| Crystal | Space group | Case | Functional | Remark | V/N [Å³ per atom] | experiment |
|---|---|---|---|---|---|---|
| ordered CsBr0.75I0.25 | Cmmm, #65 | - | PET-MAD-S 1.6 (machine-learned potential) | - | 51.3 | - |
| KCd2InTe4 | I-42m, #121 | - | r2SCAN+D3(BJ)-ATM | - | 38.2 | - |
| Rb2CdF2Br2 | I4/mmm, #139 | - | SevenNet-0 (machine-learned potential) | - | 27.3 | - |
| ordered SrSe0.5Te0.5 | P4/nmm, #129 | - | SevenNet-0 (machine-learned potential) | - | 38.8 | - |
| LiAgZnBr4 | I-4 | - | LDA | - | 25.4 | - |
| TiZrGe | P4/nmm, #129 | - | HSE06 | - | 18.3 | - |
| ZrPd2P2 | P-3m1, #164 | - | MS-B86bl | - | 16.4 | - |
| CaGaP | P4/nmm, #129 | - | PBEsol | - | 22.5 | - |
| Hf2ZrTi3Al6 | C2/m, #12 | - | HSE06 | - | 17.5 | - |
| Pb2SnS2Te | P-3m1, #164 | at 6 GPa | LDA | - | 24.3 | - |
| Ga5N2As3 | R3m | - | PBEsol | - | 17.9 | - |
| NaO2F2 | C2/m, #12 | - | PBEsol | - | 13.2 | - |
| CsHgBrICl | P2_1/m, #11 | - | PBEsol | - | 42.1 | - |
| rhombohedral bismuth telluride | - | at 1.5 GPa | r2SCAN+D3(BJ) | - | 33.5 | Bi2Te3 (R-3m) at ambient pressure: volume = 33.95 Å³/atom (diffraction) |
| RePd8 | I4/mmm, #139 | - | MACE-MPA-0 (machine-learned potential) | - | 15.2 | - |
| RuCoNiAl3 | P4mm | -2% biaxial strain in the (001) plane | HSE06 | - | 11.8 | - |
| Ca4Cu4As2BiSb | Imm2, #44 | - | optB88-vdW | - | 22.7 | - |
| Sc2AgAl | P4/mmm, #123 | - | r2SCAN | - | 19.7 | - |
| Ni3Zn3Ga | R-3m | - | PBEsol | - | 12.8 | - |
| Al3PNSb | P3m1, #156 | - | r2SCAN | - | 19.3 | - |
| Tl2SrSnTe4 | I-42m, #121 | - | rev-vdW-DF2 | - | 34.7 | - |
| hexagonal zinc selenide | - | biaxially strained by +1% in the (11-20) plane | r2SCAN | - | 23.0 | unstrained ZnSe (P63mc): volume = 22.39 Å³/atom (diffraction) |
| Hf2GeN4 | I-42d, #122 | uniaxial [001] strain of +2.4% | HSE06 | - | 12.9 | - |
| ordered CaCuSi0.5Ge0.5 | P-6m2, #187 | - | vdW-DF-cx | doubtful: it relaxed to a cell whose proportions differ from the given one's by over 8% | 19.5 | - |
| Li2YScI8 | C2/m, #12 | - | optB88-vdW | - | 36.4 | - |
| LuHAt2 | P6_3/mmc, #194 | at 1 GPa | PET-MAD-S 1.6+D3(BJ) (machine-learned potential) | - | 26.1 | - |
| hafnium oxide | Pca2_1, #29 | - | PET-OMAD-S (machine-learned potential) | - | 10.9 | HfO2 (P21/c): volume = 11.53 Å³/atom (diffraction) |
| TiNiCo5 | P4/mmm, #123 | - | r2SCAN | doubtful | 12.3 | - |
| ScZrRuRh | P4mm, #99 | - | MACE-MPA-0 (machine-learned potential) | - | 17.2 | - |
| ordered Ga0.5Al0.5N | R-3m, #166 | - | r2SCAN | - | 8.8 | - |
| HfSe | I41md | - | N12-SX | - | 19.1 | - |
| In2S3 | R-3c | - | MACE-MPA-0 (machine-learned potential) | - | 22.6 | volume = 21.83 Å³/atom (diffraction) |